LaRhPdSbAs in P4/nmm | MACE-MPA-0 (machine-learned potential) | E_f -0.98 eV/atom
Mo2Ni3Pt3 in R-3m, periodic 1/1 multilayer | rev-vdW-DF2 | near-Fermi-level density of states (DOS, window half-width ≈ 0.4 eV) 1.333 states/eV per atom | electron spin polarization in an energy window around EF 8.70 %
Lu2TaNbO8 in C2, periodic 1/1 multilayer | DFT-PBEsol | polycrystalline shear wave velocity 2.879 km s⁻¹ | Debye temperature (elastic) 422.3 K
LaCePt8 in P4/mmm, periodic 1/1 multilayer | DFT-r2SCAN | E_f -0.60 eV/atom
Hf3Zr3FeSe2 in P-62m, periodic 1/1 multilayer | rVV10 | E_f -0.61 eV/atom
CaCuBi in F-43m | PET-OMAD-S (machine-learned potential) | E_f -0.50 eV/atom
Hf4ZrTiN2 in Cmmm, 2 + 2 superlattice | DFT-PBEsol | E_f -0.99 eV/atom
AuIn2Sn2Sb in P2/c, periodic 2/2 multilayer | PET-OMat-S (machine-learned potential) | E_f -0.05 eV/atom
hexagonal iron germanide | DFT-PBEsol | atomic volume 13.9 Å³/atom [expt.: FeGe (P213): volume 12.89 Å³/atom (diffraction)]
hcp indium | GW (G0W0 from PBEsol) | near-Fermi-level density of states (DOS, window half-width ≈ 0.4 eV) 0.463 states/eV per atom
Mg2HgAs2 in P3m1 | PET-OMat-S (machine-learned potential) | polycrystalline shear modulus in the Voigt-Reuss-Hill approximation 14.17 GPa | polycrystalline Young's modulus (Hill) 39.02 GPa | elastic constant C11 81.83 GPa | elastic constant C12 50.20 GPa | elastic constant C13 33.18 GPa | elastic constant C33 81.07 GPa
MnPtSe2S2 in P2/m, 4 + 4 superlattice | r2SCAN+rVV10 | average distance between Se and its 3 nearest neighbours 2.488 Å | average distance between S and its 3 nearest neighbours 2.391 Å
CaAsH in R3m | DFT-HSE06 | computed band-gap energy 1.16 eV
NbWC2 in Pmc21, 4 + 4 superlattice | mBEEF | near-Fermi-level density of states (DOS, window half-width ≈ 0.4 eV) 0.489 states/eV per atom
Eu2HFCl2 in P-4m2, periodic 1/1 multilayer | DFT-HSE06 | computed band-gap energy 2.31 eV
Ti2Co4IrPt in P4/mmm, periodic 1/1 multilayer | DFT-PBEsol | crystallographic density Dx 12.29 g cm⁻³ | average distance from each atom to its closest neighbor 2.570 Å | a 3.667 Å | c 7.223 Å | average distance between Pt and its 12 nearest neighbours 2.585 Å | average distance between Ir and its 12 nearest neighbours 2.575 Å